Calculated properties

YHBrI in P6_3mc, hexagonal was studied in r2SCAN+D3(BJ) (remark: without LO-TO splitting), where its highest zone-center phonon frequency equals 1011 cm-1. Within DFT (r2SCAN), MgLiVO4 in Cmcm, orthorhombic (at 2.5 GPa) (remark: without LO-TO splitting) is found to have a highest zone-center phonon frequency of 928 cm-1. Within hybrid DFT (HSE06), LiSc2NbO6 in R3, rhombohedral (+3% biaxial strain in the (0001) plane) (remark: without LO-TO splitting) is found to have a highest zone-center phonon frequency of 727 cm-1. NbW2C2N in Amm2, orthorhombic was studied in DFT (r2SCAN) (remark: without LO-TO splitting), where its highest zone-center phonon frequency equals 656 cm-1. Within hybrid DFT (HSE06), TaRh3 in P63/mmc (remark: without LO-TO splitting) is found to have a highest zone-center phonon frequency of 262 cm-1. As measured, RbO (Immm) has a highest zone-centre phonon of 782 cm⁻¹ (powder, Raman). RbO in Immm, orthorhombic was studied in PET-OMAD-S (machine-learned potential) (remark: without LO-TO splitting), where its highest zone-center phonon frequency equals 831 cm-1. Within PET-OMat-S (machine-learned potential), Ge3SSeTe in Cm (remark: without LO-TO splitting) is found to have a highest zone-center phonon frequency of 229 cm-1. ThSiSe in I4/mmm was studied in DFT (r2SCAN) (remark: without LO-TO splitting), where its highest zone-center phonon frequency equals 313 cm-1. Within DFT (r2SCAN), Ca2LaTaO6 in C2/m (remark: without LO-TO splitting) is found to have a highest zone-center phonon frequency of 774 cm-1. Within DFT (LDA), AlSnTe3 in P-31m, trigonal (-2% biaxial strain in the (0001) plane) (remark: without LO-TO splitting) is found to have a highest zone-center phonon frequency of 296 cm-1. Within DFT (r2SCAN), Sn5Ge2Si3 in Imm2, orthorhombic (-0.8% biaxial strain in the (100) plane) (remark: without LO-TO splitting) is found to have a highest zone-center phonon frequency of 403 cm-1. Within MACE-MPA-0 (machine-learned potential), AlHf4N4 in I4/m (remark: without LO-TO splitting) is found to have a highest zone-center phonon frequency of 446 cm-1. Within DFT (PBEsol), RbIn2TlSe4 in P-6m2 (+2% biaxial strain in the (10-10) plane, other dimensions held) (remark: without LO-TO splitting) is found to have a highest zone-center phonon frequency of 195 cm-1. Pt3ZrS5Te3 in P3m1, trigonal was studied in rVV10 (remark: without LO-TO splitting), where its highest zone-center phonon frequency equals 298 cm-1. TiTaPd2Si2 in Amm2 (on the lattice of TiTaNi2Si2) was studied in MACE-MPA-0 (machine-learned potential) (remark: doubtful: it relaxed to a cell whose proportions differ from the given one's by over 8%; without LO-TO splitting), where its highest zone-center phonon frequency equals 414 cm-1. Hf4S3Se3Te2 in P3m1, trigonal was studied in r2SCAN+rVV10 (remark: without LO-TO splitting), where its highest zone-center phonon frequency equals 301 cm-1. cubic TiS2 (+6.75% shear strain between [110] and [001]) was studied in PET-OMat-S (machine-learned potential) (remark: without LO-TO splitting), where its highest zone-center phonon frequency equals 372 cm-1. ThOHBr in R-3m (on the lattice of ThOHCl) was studied in SevenNet-0+D3(BJ) (machine-learned potential) (remark: without LO-TO splitting), where its highest zone-center phonon frequency equals 1372 cm-1. Zr3VCN in Imm2 (on the lattice of Ti3VCN) was studied in DFT (r2SCAN) (remark: without LO-TO splitting), where its highest zone-center phonon frequency equals 861 cm-1. Within DFT (r2SCAN), D022 VAl3 in I4/mmm, tetragonal (+1% biaxial strain in the (110) plane, other dimensions held) (remark: without LO-TO splitting) is found to have a highest zone-center phonon frequency of 401 cm-1. CaAl2C2 in P-3m1, trigonal (at 2 GPa) was studied in DFT (PBEsol) (remark: without LO-TO splitting), where its highest zone-center phonon frequency equals 607 cm-1. ScTiSnN in P-3m1, trigonal was studied in PET-OMAD-S (machine-learned potential) (remark: without LO-TO splitting), where its highest zone-center phonon frequency equals 540 cm-1. Within DFT (PBEsol), InGa3AsBi3 in R3m (on the lattice of InGa3AsSb3) (remark: without LO-TO splitting) is found to have a highest zone-center phonon frequency of 255 cm-1. HgZnCdSe3 in Cc (-2% uniaxial strain along [010]) was studied in DFT (r2SCAN) (remark: without LO-TO splitting), where its highest zone-center phonon frequency equals 211 cm-1. CsGaH2 in Cmcm, orthorhombic was studied in DFT (PBEsol) (remark: without LO-TO splitting), where its highest zone-center phonon frequency equals 1591 cm-1. Within DFT (r2SCAN), LaPdSn2Si in I4mm, tetragonal (remark: without LO-TO splitting) is found to have a highest zone-center phonon frequency of 346 cm-1. CrCuTe4 in P2/m, monoclinic (+3% biaxial strain in the (100) plane, other dimensions held) was studied in DFT (r2SCAN) (remark: without LO-TO splitting), where its highest zone-center phonon frequency equals 221 cm-1. YLuZr in P3m1, trigonal was studied in SevenNet-l3i5 (machine-learned potential) (remark: without LO-TO splitting), where its highest zone-center phonon frequency equals 160 cm-1. CsRbTe2 in Pmc21 was studied in DFT (r2SCAN) (remark: without LO-TO splitting), where its highest zone-center phonon frequency equals 169 cm-1. Within DFT (PBEsol), In2Al3P5 in I-4m2, tetragonal (remark: without LO-TO splitting) is found to have a highest zone-center phonon frequency of 446 cm-1. Within DFT (PBEsol), ZnSiAs2 in R3m, rhombohedral (+2% biaxial strain in the (11-20) plane) (remark: without LO-TO splitting) is found to have a highest zone-center phonon frequency of 411 cm-1. Si3Ge2Sn in I-4m2 (-3.6% uniaxial strain along [001], other dimensions held) was studied in DFT (PBEsol) (remark: without LO-TO splitting), where its highest zone-center phonon frequency equals 469 cm-1.